DFT-r2SCAN run on PbCd2O4 (space group Pbam), (1 1 1)-oriented surface finished: surface energy per unit area = 0.91 J/m^2
DFT-r2SCAN run on Sc12Cu5In (space group Immm), (1 1 0)-oriented surface finished: surface energy per unit area = 1.41 J/m^2
DFT-r2SCAN run on Co3Pt5 (space group Cmmm), cobalt interstitial (remark: with the framework broken) finished: binding energy of a single interstitial Co atom = -2.40 eV
DFT-r2SCAN run on Mn3Pt (space group P63/mmc) finished: volume = 14.6 Å³ per atom; vs lab value: Mn3Pt (Pm-3m): volume 14.08 Å³/atom (diffraction)
DFT-r2SCAN run on La2Sb (space group I4/mmm) (remark: the magnetic order is undecided) finished: magnetic moment per atom = 0.29 μ_B/atom
r2SCAN+rVV10 run on P4O9 (space group R-3c), (10-14)-oriented surface finished: surface energy per unit area = 0.20 J/m^2
DFT-r2SCAN run on YNiB4 (space group I4/mmm) finished: magnetic moment per atom = 0.00 μ_B/atom
r2SCAN+rVV10 run on Hg2NpO4 (space group C2/c) finished: volume = 17.2 Å³ per atom